Compound, Space group, Case, Method, Remark, Result, experimental value
Y2NBr3, Ibam, -, rSCAN, -, calculated Eg (direct) 3.458 eV, -
HfNbAlC, P63mc, -, r²SCAN, -, V/N 15 Å^3/atom, -
B1 indium mononitride, -, under biaxial strain of -0.75% in the (001) plane, GFN1-xTB (tight binding), -, V/N 14 Å^3/atom, unstrained InN (P63mc): volume 15.39 Å³/atom (diffraction)
Ge, P43212, "+2.4% uniaxial strain along [110], other dimensions held", GFN1-xTB (tight binding), without LO-TO splitting, highest phonon wavenumber at q = 0 (without LO–TO splitting) 204 cm-1, "unstrained Ge (diamond, Fd-3m): highest zone-centre phonon 300.7 cm⁻¹ (single crystal, 298 K, Raman scattering)"
monoclinic Ge1 Mn1 Pt1 Si1, P21, -, PET-OMat-S (machine-learned potential), -, GH 53.85 GPa; E_Hill 141.2 GPa; Poisson's ratio (Voigt–Reuss–Hill average) 0.311; longitudinal sound velocity vl (polycrystalline) 4.369 km s⁻¹; S-wave velocity of the polycrystalline material 2.288 km s⁻¹; Debye temperature from elastic wave velocities 315.0 K, -
MnZnCl2Br2, C2/m, on the lattice of MnNiCl2Br2, rVV10, -, magnetic moment 0.8 μB per atom, -
Pb3S2Se, I4/mmm, +1.5% uniaxial strain along [001], PET-OMAD-S (machine-learned potential), -, "E_strain 2.257 meV atom⁻¹; σ (uniaxial, tension positive) 1.752 GPa", -
rhombohedral strontium magnesium platinum oxide (Sr3MgPtO6), R-3c, uniaxial strain ∥ [1-100]: -0.8%, PET-OMat-S (machine-learned potential), -, "E_strain 0.412 meV atom⁻¹; σ (uniaxial, tension positive) -1.193 GPa", -
In2Ga2SSe3, R3m, -, PBE+D3(BJ), -, me* 0.10 m0, -
hexagonal Rh-Co-Al compound Rh3Co3Al2, P-6m2, -, r²SCAN, doubtful: it includes the strain energy of another functional's geometry, ΔEf -0.3 eV per atom, -
cubic Mg2Pb (dimagnesium plumbide), Fm-3m, -, PBEsol, "doubtful: the k-mesh, or the interpolation on it, may be too coarse", DOS within ~0.2 eV of EF 0.106 states/eV per atom, -
InAlO3, R3m, -, r²SCAN+rVV10, doubtful, direction-averaged hole mass mh (harmonic mean) 1.495 m0, -
tetragonal Pt-Tl-Zn compound Pt2TlZn, P4/mmm, -, PBEsol, -, DOS within ~0.2 eV of EF 0.452 states/eV per atom; average vF 5.306 10⁵ m/s, -
VSe2, Pa-3, -, LDA, -, DOS within ~0.4 eV of EF 0.862 states/eV per atom; degree of spin polarisation around EF 19.08 %; maximum local spin moment 2.146 μ_B, -
tetragonal titanium palladium aluminum chloride (Ti2Pd3AlCl2), I-4m2, -, r²SCAN, doubtful: it includes the strain energy of another functional's geometry, ΔEf -0.8 eV per atom, -
Ge2SSe, -, "sheet, +2% biaxial strain in its plane", WC, -, CBM depth below vacuum 3.5 eV, -
cubic barium sodium ruthenium oxide (Ba2NaRuO6), Fm-3m, -, HSE06, -, calculated band-gap energy 0.0 eV, -
triclinic B2 Hg2 O5, P-1, -, mBJ, -, me* 0.88 m0, -
orthorhombic Zr-W-Cu compound ZrWCu6, Pmm2, -, MACE-MPA-0 (machine-learned potential), -, V/N 14 Å^3/atom, -
Zn2NiO3, P-3m1, -2% biaxial strain in the (0001) plane, LDA, -, maximum local spin moment 1.477 μ_B, -
trigonal magnesium zinc oxide (MgZn2O3), P-3m1, -, SevenNet-l3i5 (machine-learned potential), -, ΔEf -1.8 eV per atom, -
monoclinic zirconium platinum sulfide (ZrPtS4), P2/m, under biaxial strain of +1.5% in the (100) plane, HSE06@PBE, -, calculated Eg (direct) 1.808 eV, -
Zn2SSe, P-4m2, -, RPBE, -, calculated band-gap energy 1.8 eV, -
BaPbHf2O6, P4/mmm, +1.8% shear strain between [100] and [001], GLLB-SC, -, calculated band-gap energy 6.2 eV, -
Ge1 Sb2 Se2 Te2, -, "2D slab, +1.5% equibiaxial in-plane strain", TPSS, doubtful, CBM depth below vacuum 5.4 eV, -
GeSiO4, Cmmm, -, LDA, -, cell length a 6.014 Å; lattice constant b 6.074 Å; unit-cell parameter c 2.773 Å; density 5.401 g/cm^3; mean nearest-neighbour (NN) spacing 1.797 Å, -
orthorhombic hafnium tungsten oxide (HfWO5), Pmn21, -, PBEsol, -, cell length a 3.835 Å; lattice constant b 3.903 Å; unit-cell parameter c 13.21 Å; density 7.430 g/cm^3; mean nearest-neighbour (NN) spacing 1.893 Å; shortest W–X distance (X in the first shell) 1.782 Å, -
rhombohedral aluminium trifluoride, -, same cell size and shape as GaF3, HSE06@PBE, -, calculated band-gap energy 9.9 eV, unstrained AlF3 (R-3c): band gap 11.0 eV (approximate value)
diamond cubic elemental silicon, -, -, MACE-MPA-0 (machine-learned potential), -, V/N 20 Å^3/atom, "volume 20.02 Å³/atom (298 K, diffraction)"
Nb2MoReS8, Pmm2, -0.8% uniaxial strain along [100], LDA, -, DOS within ~0.4 eV of EF 0.248 states/eV per atom, -
hexagonal NiS (nickel sulphide), P63/mmc, same cell size and shape as NiSe, r²SCAN, -, average vF 2.254 10⁵ m/s; degree of spin polarisation around EF -4.47 %; maximum local spin moment 1.318 μ_B, "unstrained NiS (P63/mmc): ordered moment 1.66 μB (for Ni, 4.2 K, neutron powder diffraction)"
trigonal ordered Sn0.5Si0.5C, P3m1, uniaxial strain ∥ [1-100]: -1.5%, PBEsol, -, cell length a 3.287 Å; unit-cell parameter c 16.44 Å; density 5.481 g/cm^3; mean nearest-neighbour (NN) spacing 1.958 Å; shortest Sn–X distance (X in the first shell) 2.088 Å; largest Sn–ligand distance in the first coordination shell 2.197 Å, -